Simulation summary

[r²SCAN] Nb1 S4 Se2 Ta2 (Cm, monoclinic): largest atomic moment = 0.55 μB, magnetisation = 0.00 T, size of the spin polarisation at Fermi level = 0.00 %, lead of parallel spins over the best other order = -16 meV per magnetic atom
[r2SCAN+U] SrV8O18 (P2/c) (remark: the magnetic order is undecided): largest atomic moment = 0.69 μB, magnetisation = 0.00 T, lead of parallel spins over the best other order = -5 meV per magnetic atom
[r²SCAN] CrCoP (Pnma): largest atomic moment = 2.16 μB, magnetisation = 0.00 T, size of the spin polarisation at Fermi level = 0.00 %, lead of parallel spins over the best other order = -89.9 meV per magnetic atom
[r²SCAN] Al1 Fe8 Ta2 Ti1 (P3m1, trigonal): largest atomic moment = 2.44 μB, magnetisation = 1.12 T, size of the spin polarisation at Fermi level = 19 %, lead of parallel spins over the best other order = 23 meV per magnetic atom
[r²SCAN] Al3 Cr2 O12 Y3 (Ia-3d, cubic) (remark: the magnetic order is undecided): largest atomic moment = 2.45 μB, magnetisation = 0.31 T, lead of parallel spins over the best other order = 0.0 meV per magnetic atom
[r²SCAN] Mn3GaN (Pm-3m): largest atomic moment = 3.17 μB, magnetisation = 0.64 T, size of the spin polarisation at Fermi level = 14 %, lead of parallel spins over the best other order = -109 meV per magnetic atom; vs experiment: ordered moment 2.34 μB (cubic, for Mn, 4.2 K)
[r²SCAN] Gd1 Pt1 Y1 (Pnma, orthorhombic): largest atomic moment = 7.16 μB, magnetisation = 0.00 T, size of the spin polarisation at Fermi level = 0.00 %, lead of parallel spins over the best other order = -11 meV per magnetic atom
[revTPSS] Fe2 Zn5 (P4/mbm, tetragonal) (remark: the magnetic order is undecided): largest atomic moment = 1.84 μB, magnetisation = 0.40 T, size of the spin polarisation at Fermi level = 8 %, lead of parallel spins over the best other order = 5 meV per magnetic atom
[r²SCAN] Pd1 Pt7 (Fm-3m, cubic) (remark: the magnetic order is undecided): largest atomic moment = 0.23 μB, magnetisation = 0.15 T, lead of parallel spins over the best other order = 0.0 meV per magnetic atom
[r2SCAN+U+rVV10] O3 V1 Y1 (Pnma, orthorhombic): largest atomic moment = 1.52 μB; vs experiment: ordered moment 1.6 μB (distorted perovskite, below 71 K, for V, neutron scattering)
[r²SCAN] Mn7 Os3 (P2₁, monoclinic): largest atomic moment = 3.80 μB, magnetisation = 0.00 T, size of the spin polarisation at Fermi level = 0.00 %, lead of parallel spins over the best other order = -216 meV per magnetic atom
[r²SCAN] Co1 Ge1 Hf1 (Pnma, orthorhombic): largest atomic moment = 1.01 μB, magnetisation = 0.24 T, size of the spin polarisation at Fermi level = 16 %, lead of parallel spins over the best other order = 7 meV per magnetic atom